Computed values

c-BN (+2% biaxial strain in the (111) plane) was studied in GGA-PBEsol, where its lowest q = 0 optical phonon frequency ν_opt (minus sign if imaginary) equals 980.1 1/cm, its average ε∞ equals 4.675, its long-wavelength index of refraction (isotropic average) equals 2.162 and its double refraction (ne − no) equals -0.033. Experiment gives unstrained BN (cubic, F-43m) a refractive index of 2.12. Experiment gives unstrained BN (hexagonal layered (hBN), P63/mmc) a size of the birefringence of 0.9 (single crystal, at 250 nm, optically negative, imaging spectroscopic ellipsometry). Experiment gives unstrained BN (zincblende, F-43m) an electronic permittivity of 4.46 (300 K).